Computed values

We ran DFT-HSE06 on Ta2NbC2Si (I4mm) (remark: without LO-TO splitting) and found that its maximum zone-center phonon frequency (no LO-TO splitting) is 680 1/cm.
When palmierite-type O8Sr3V2 ((10-10) biaxial strain, ε = +1.5%) is calculated with DFT-PBEsol, the mean atomic volume is 14.0 Å3/atom. When unstrained O8Sr3V2 (R-3m) is measured, the volume is 14.10 Å³/atom (diffraction).
When Ga2Al2PSb3 (P3m1) (on the lattice of Ga2Al2PAs3) is calculated with TASK, the calculated Eg (direct) is 1.208 eV.
When rhombohedral InRhTe2 (R-3m) is calculated with PBEsol+DMFT, the calculated band gap is 0.00 eV.
When CdI2-type SiS2 (P-3m1) (+1.5% uniaxial strain along [11-20]) is calculated with HSE06+D3(BJ) (remark: without LO-TO splitting), the maximum zone-center phonon frequency (no LO-TO splitting) is 594 1/cm. Experimentally, unstrained SiS2 (bulk chain structure of edge-sharing tetrahedra, Ibam) has a highest zone-centre phonon of 630 cm⁻¹ (Raman).
We ran DFT-HSE06 on AgCu2AsTe4 (I-42m) and found that its Hill shear modulus is 20.46 GPa, its Young's modulus (Voigt–Reuss–Hill average) is 53.87 GPa, its c11 is 66.10 GPa, its c12 is 41.06 GPa, its c13 is 40.55 GPa and its c33 is 63.57 GPa.
When tetragonal AlAs4GaMgSn (I-4) is calculated with DFT-PBEsol, the bulk elastic modulus is 60 GPa.
When orthorhombic ClNaO2 (Cmcm) is calculated with r2SCAN+D4, the electron effective mass m* is 1.20 m_e.
We ran DFT-r2SCAN on monoclinic ordered In0.25Ga0.25Al0.5Sb (C2/m) and found that its polycrystalline transverse sound velocity is 1.773 km s⁻¹ and its Debye temperature ΘD from the average sound velocity is 203.8 K.
We ran DFT-PBEsol on monoclinic BIn2NSb2 (Cm) and found that its ΔHf is 0.14 eV atom⁻¹.
We ran M11-L on RbRhO2 (R-3m) (remark: doubtful) and found that its direction-averaged hole mass mh (harmonic mean) is 3.045 m_e.
We ran DFT (LDA) on Cu2SnS3 (Imm2) and found that its mean atomic volume is 19.0 Å3/atom. Experiment gives Cu2SnS3 (Cc) a volume of 20.06 Å³/atom (293 K, diffraction).
We ran DFT-HSE06 on Mo3RhAl4 (Cmmm) (remark: doubtful: it includes the strain energy of another functional's geometry) and found that its ΔHf is -0.36 eV atom⁻¹.
We ran OFR2 on cubic AgCaLaMg (F-43m) and found that its ΔHf is -0.15 eV atom⁻¹.
When trigonal Ga2ScSrZn2 (P-3m1) is calculated with DFT-PBEsol, the mean atomic volume is 20.3 Å3/atom.
We ran DFT-PBEsol on monoclinic Cd5MgS6 (Cm) ((010) biaxial strain, ε = -3.6%) and found that its lowest zone-center optical phonon frequency (negative if imaginary) is 37.67 1/cm.
We ran DFT-PBEsol on rhombohedral ordered Cd0.2Zn0.8S0.4Te0.6 (R3m) ((10-10) biaxial strain, ε = +0.8%) and found that its strain energy Es is 0.979 meV per atom and its average in-plane stress (tensile positive) is 0.765 GPa.
When RbKAuAs (P21/m) is calculated with DFT-r2SCAN (remark: doubtful), the direction-averaged hole mass mh (harmonic mean) is 1.790 m_e.
When Sr3PbS4 (Pmmm) is calculated with QSGW, the calculated Eg (direct) is 3.798 eV.
We ran DFT-r2SCAN on orthorhombic ordered Cs2AuP0.5Sb0.5 (Amm2) and found that its mean atomic volume is 38.9 Å3/atom.
We ran DFT-PBEsol on monoclinic B2BaMgO5 (C2) (+1% biaxial strain parallel to (100), zero out-of-plane strain) (remark: without LO-TO splitting) and found that its maximum zone-center phonon frequency (no LO-TO splitting) is 1350 1/cm.
When trigonal Be6OS5 (P31m) ((0001) biaxial strain, ε = -0.8%) is calculated with DFT-r2SCAN, the unit-cell edge length a is 5.697 angstrom, the unit-cell parameter c is 5.452 angstrom, the crystal density is 2.496 g/cm³, the average nearest-neighbour interatomic distance is 1.912 angstrom, the shortest Be–neighbor distance in the first coordination shell is 1.708 angstrom and the maximum first-shell Be–neighbour separation r_max is 2.077 angstrom.
When TiSiC2 (P-4m2) (-1% uniaxial strain along [001]) is calculated with DFT-r2SCAN, the calculated Eg (direct) is 0.577 eV.
When orthorhombic ordered Cd0.5Mg0.5S0.5Se0.5 (Pmm2) is calculated with evGW@r2SCAN, the calculated band gap is 3.42 eV.
When trigonal ordered Rb0.5K1.5NaAs (P3m1) (uniaxial [11-20] strain of -1%) is calculated with DFT-PBEsol, the strain energy Es is 0.295 meV per atom and the axial stress under uniaxial loading (tensile positive) is -0.291 GPa.
We ran vdW-DF2 on cubic ordered Ge0.125Si0.875C (F-43m) and found that its Hill shear modulus is 180.5 GPa, its Young's modulus (Voigt–Reuss–Hill average) is 407.9 GPa, its c11 is 360.1 GPa, its c12 is 95.77 GPa and its c44 is 222.4 GPa.
When tetragonal GaHg3Sr (I4mm) is calculated with DFT (LDA), the electronic DOS in a window of about ±0.2 eV centered on the Fermi energy is 0.382 states/eV per atom.
We ran DFT-HSE06 on orthorhombic C3CaMg (Pmn21) and found that its calculated Eg (direct) is 2.558 eV.
When orthorhombic CHfN2Ta2 (Immm) is calculated with optB88-vdW, the electronic DOS in a window of about ±0.2 eV centered on the Fermi energy is 0.344 states/eV per atom.
We ran GW (G0W0 from HSE06) on triclinic Bi2S6SbSc (P1) and found that its calculated band gap is 2.80 eV.
We ran DFT-PBEsol on Ta3Nb3As3Sb2P (C2) and found that its mean atomic volume is 18.0 Å3/atom.
When monoclinic AgAlOS3Zn2 (Cm) is calculated with r2SCAN+D4 (remark: doubtful), the direction-averaged hole mass mh (harmonic mean) is 0.978 m_e.